Formula  Space group  System  Method  Remark  Result  experiment
ordered Sn0.3Ge0.4Si0.3  R3m  -  r²SCAN  -  theoretical E_gap (HOMO-LUMO) 0.000 eV  -
Fe2Co21B6  Fm-3m  -  AM05  -  DOS within ~0.4 eV of E_F 1.092 states/eV per atom; spin polarisation of the electronic states near the Fermi level -50.91 %; maximum local spin moment 2.794 Bohr magnetons  -
ordered In0.8Al0.2As  Cm  neutral V_In defect (site 2 of 4), 30-atom cell, μ_i = μ_i(pure element)  r²SCAN  doubtful  formation energy E_f 3.72 eV  -
Mg3CuO4  Pm-3m  -  GGA-PBE  -  cell parameter a 4.245 Å; ρ 4.353 g/cm³; nearest-neighbor distance averaged over all atoms 2.122 Å; mean bond length at the Cu site for 6-fold coordination 2.122 Å  -
NiAs-type chromium monotelluride(10-10) slab  -  film 14.3 angstroms in thickness  GGA-PBE  -  vacuum work function 4.50 eV  -
VCoSi  F-43m  Ti_V defect, 12.5% Ti doping  GGA-PBE  -  cell parameter a 5.435 Å; average bond length at the dopant site (4 nearest neighbors) 2.400 Å; relative variation of the volume per atom 1.009 %  -
Cu3Al(100) slab  Pmmn  film 4.2 angstroms in thickness  GGA-PBE  -  DOS within ~0.2 eV of E_F 0.458 states/eV per atom  -
CuInTe2  C2/m  (010) surface, 4.1 Å film  GGA-PBE  -  IP 5.26 eV  -
HfSTe  P-6m2  neutral V_Te defect, 24-atom cell, μ_i = μ_i(pure element)  optB88-vdW  -  formation energy E_f 1.55 eV  -
BiTeCl  P63mc  S substituting for Cl, 1 in 8  PBE+D3(BJ)  doubtful: the moment doesn't fit the electron count, so bands are partly filled on this k-mesh  net magnetic moment of the simulation cell (spin only) 0.890 Bohr magnetons; maximum local spin moment 0.184 Bohr magnetons  -
MgSn3O4  Amm2  -  LAK  doubtful: it includes the strain energy of another functional's geometry  enthalpy of formation -1.73 eV per atom  -
Cd2Al3CrS8  R-3m  neutral V_S defect (next to 3 Al and 1 Cd), 28 atoms per supercell  GGA-PBE  -  net magnetic moment of the simulation cell (spin only) 6 Bohr magnetons; maximum local spin moment 2.689 Bohr magnetons  -
C15 NbCr2  -  W_Cr defect, 1 out of 16  DFT-LDA  doubtful: it includes the strain energy of another functional's geometry  energy of substitution 0.32 eV  -
2H graphite (carbon)  -  atomically thin sheet, 3-layer  r²SCAN  -  vacuum work function 4.34 eV  C (graphene, P63/mmc): work function = 4.5 eV (monolayer, UPS)
HfZrSe4  R-3m  -  r²SCAN  -  cell parameter a 4.995 Å; lattice parameter c 18.53 Å; ρ 7.285 g/cm³; nearest-neighbor distance averaged over all atoms 2.668 Å; minimum interatomic distance 2.643 Å  -
InGa4AlN6  P3m1  neutral V_Ga defect (site 2 of 4), 36-atom cell, μ_i = μ_i(pure element)  GGA-PBE  -  formation energy E_f 6.86 eV  -